Simulation summary

NbRu₄Zn₂Ge in P4/mmm by DFT (PBEsol) → resistivity at 300 K 18.8 μΩ cm
Na5PS in P4/mmm by DFT (PBEsol) → volume 21.8 Å³ per atom
Nb₂Mo₃N₅ in P-6m2, fixed W₂Mo₃N₅ cell by r2SCAN meta-GGA → resistivity from phonons at 300 K (in the basal plane) 57.90 μΩ cm, resistivity from phonons at 300 K (along c) 106.3 μΩ cm, electron-phonon coupling constant λ 1.377, electrons' mean free path at 300 K 2.221 nm
Cu2Sb-type manganese aluminum germanide in P4/nmm, at p = 20 GPa by PET-OMat-S (machine-learned potential) → volume 13.1 Å³ per atom [lab value: MnAlGe (P4/nmm) at ambient pressure: volume = 15.15 Å³/atom (diffraction)]